Computed values

rhombohedral Ba6MnNb4O18 (No. 166) by r²SCAN -> K0 129 GPa
monoclinic Ti3O3N2 (No. 12), point defect Al_{Ti} by the study of a defect (r2SCAN, against HSE06's band edges) -> energy of formation of the defect with the Fermi energy at the gap centre, in the growth limit that favours it 1.19 eV
BaZr2CAs2 (P4/mmm) by r²SCAN -> magnetic moment per atom 0.00 μB/atom
orthorhombic TaNbBC (No. 63), (0 1 0) slab by r²SCAN -> adsorption energy of intact H2O (r²SCAN) -0.92 eV
Cs20BiAs3S16F8 (Amm2) by r²SCAN -> r2SCAN electronic dielectric constant 2.88
cubic Hf3TaRu4 (No. 229) by r²SCAN -> formation enthalpy -0.73 eV/atom
LuFe4P2 (P42/mnm) by r²SCAN -> density 8.10 g cm⁻³, decomposition energy ΔEd (compound minus competing phases) 35 meV/atom, cohesive energy of the solid 4.88 eV/atom, DOS at EF 0.53 per eV per atom
rhombohedral Fe9Zn (No. 166), (11-20) slab by r²SCAN -> work function Φ 4.78 eV
trigonal KAc2AsTe2 (No. 164) by r2SCAN+rVV10 -> formation enthalpy -1.75 eV/atom
tetragonal Li4RhH5 (No. 87) by r²SCAN -> atomic volume 7.9 A^3/atom [expt.: Li4RhH5 (Cmcm): volume 7.78 Å³/atom (diffraction)]
cubic manganese chromite (No. 227) by r²SCAN -> calculated smallest valence-to-conduction band separation at the same k-point 2.42 eV [expt.: band gap 2.5 eV (single crystal, 10 K, optical conductivity onset from reflectivity)]
hexagonal Tc3Co (No. 194), (30-31) slab, treated as non-magnetic by r²SCAN -> work function Φ 4.80 eV
trigonal Co2Si5 (No. 164) by r²SCAN -> calculated E_gap 0.00 eV
CuTaS3 (Pnma) by r²SCAN -> atomic volume 19.9 A^3/atom [expt.: volume 19.80 Å³/atom (diffraction)]
triclinic CH3NH3TlGe2Cl6 (No. 1) by r2SCAN+rVV10 -> rigidity modulus 7 GPa, Young's modulus 17 GPa
orthorhombic MgThN2 (No. 74) by a fit to the RPA's screening (on r2SCAN's bands) -> range-separation parameter of the model dielectric function 1.35 Å⁻¹
orthorhombic WRe3Fe4P4 (No. 26), (2 1 0) slab, treated as non-magnetic by r²SCAN -> work function Φ 4.72 eV
tetragonal Cs2MgIr8Al5Ge2 (No. 139) by r2SCAN+rVV10 -> atomic volume 17.9 A^3/atom
orthorhombic CsAg7Bi8F32 (No. 71) by r2SCAN0 -> formation enthalpy -2.21 eV/atom
monoclinic BaThSiO5 (No. 14) by HSE -> calculated smallest valence-to-conduction band separation at the same k-point 5.91 eV
orthorhombic ThOs2SiC (No. 63) by SCAN -> atomic volume 15.7 A^3/atom
cubic SrAgAsS3 (No. 198) by HSE -> calculated smallest valence-to-conduction band separation at the same k-point 3.79 eV
triclinic KV2Mo2O8(AsO4) (No. 2) by r2SCAN+rVV10 -> K0 29 GPa
triclinic Ba7Sr16CdFe16N32 (No. 1) by r²SCAN -> formation enthalpy -0.63 eV/atom
orthorhombic Co4AlB4 (No. 71) by r²SCAN -> atomic volume 8.4 A^3/atom
rhombohedral Mg2P2Se6 (No. 148) by r2SCAN+rVV10 -> magnetic moment per atom 0.00 μB/atom
triclinic LiHg10Zn6RuO18 (No. 1) by r²SCAN -> formation enthalpy -0.81 eV/atom
orthorhombic Nb2WO8 (No. 31) by HSE -> calculated E_gap 3.45 eV
monoclinic ordered NiGe0.5Si0.5 (No. 11) by r²SCAN -> density 7.18 g cm⁻³, decomposition energy ΔEd (compound minus competing phases) 30 meV/atom, cohesive energy of the solid 4.81 eV/atom, DOS at EF 0.28 per eV per atom
monoclinic Zn3Mo2O9 (No. 11) by r²SCAN -> rigidity modulus 28 GPa, Young's modulus 71 GPa
trigonal Ga16BiAs15 (No. 156), (01-13) slab by r²SCAN -> E_surf 0.73 J/m²
orthorhombic Cs3RbPtTe (No. 31) by DD-r2SCANH with spin-orbit coupling -> Eg^dir − Eg (DD-r2SCANH) 0.03 eV